{"compound": "TlCaI3", "space_group": "Cmcm", "method": "a hybrid's calculation of manganese's light (HSE06 ΔSCF on r2SCAN+U's structure, scaled to measurement)", "E_em(Mn²⁺) [eV]": 2.07}